DFT results

r2SCAN+rVV10 run on Cs2RbMg2Br7 [I4/mmm] finished: Rb quadrupolar coupling magnitude = 0.979 MHz, highest ν_NQR(Rb) = 0.489 MHz, electric field gradient (EFG) Vzz at magnesium nuclei = -0.37 ×10²¹ V/m², EFG asymmetry parameter η at the Mg site = 0.00, Mg quadrupolar coupling magnitude = 1.80 MHz, highest ν_NQR(Mg) = 0.540 MHz
r2SCAN meta-GGA run on Zr3SnC [Cmcm] finished: average imaginary part of the interband relative permittivity (800–2500 nm) = 22
HSE06 hybrid DFT run on tetragonal OsNd₂O₅ [I4/m] (remark: 4f levels left out) finished: calculated energy gap = 1.84 eV
HSE06 hybrid DFT run on rhombohedral Au₂SrLi₂Sb₂ [R-3m] finished: calculated energy gap = 0.00 eV
r2SCAN meta-GGA run on hexagonal AlGaPd₂Ti₂ [P-6m2] finished: ⟨V_Bader⟩(Ti) = 11.0 Å3, ⟨V_Bader⟩(Pd) = 22.7 Å3, ⟨V_Bader⟩(Ga) = 14.8 Å3, ⟨V_Bader⟩(Al) = 9.6 Å3
r2SCAN+rVV10 run on tetragonal PbTl₃Cl₅ [P4₁] finished: n(Cl 3p) per atom summed over filled states = 5.4, VBM-referenced center of mass of the occupied Cl 3p partial DOS = -1.91 eV
r2SCAN meta-GGA run on trigonal Mn₃Ta [P3m1] finished: mean Bader charge on tantalum atoms = 0.62 e, mean Bader charge on manganese atoms = -0.21 e
r2SCAN meta-GGA run on NiPt [I41/amd] finished: on-site magnetic moment m_Ni = 0.90 μB, on-site magnetic moment m_Pt = 0.45 μB [experiment: Ni0.5Pt0.5 (alloy, Fm-3m): ordered moment 0.28 μB (for Ni, magnetic diffuse neutron scattering), ordered moment 0.17 μB (for Pt, magnetic diffuse neutron scattering)]
r2SCAN+rVV10 shifted to the HSE06 gap run on hexagonal AuCsCl₂ [P6₃/mmc] finished: lowest photon energy with direct absorption coefficient α_dir ≥ 1 μm⁻¹ = 5.50 eV, calculated absorption edge offset above Eg = 0.52 eV, lowest photon energy with direct absorption coefficient α_dir ≥ 10 μm⁻¹ = 6.18 eV, coefficient of direct absorption for 589 nm light = 0.00 per μm, limiting efficiency of a 0.5-micrometre-thick solar cell based on the direct absorption spectrum = 0.0 %
r2SCAN meta-GGA run on monoclinic Zn₁₁AuSc [C2/m] (remark: metallic, and in good metals electrons carry most of the heat) finished: K/μ = 2.03, longitudinal sound velocity = 4.57 km/s, transverse acoustic velocity = 2.49 km/s, average sound speed v_avg = 2.78 km/s, θD = 335 K, minimum lattice thermal conductivity κ_min = 0.87 W/(m K)
r2SCAN meta-GGA run on tetragonal Al₈IrSc₂ [P4/mmm] finished: real part ε1 of the complex permittivity for 633 nm light = 3.6, ε2 at 633 nm = 26
r2SCAN meta-GGA run on tetragonal ScCeSi [I4/mmm] finished: C11 = 106 GPa, C12 = 41.4 GPa, C13 = 32.1 GPa, C33 = 133 GPa, C44 = 34.4 GPa, C66 = 64.3 GPa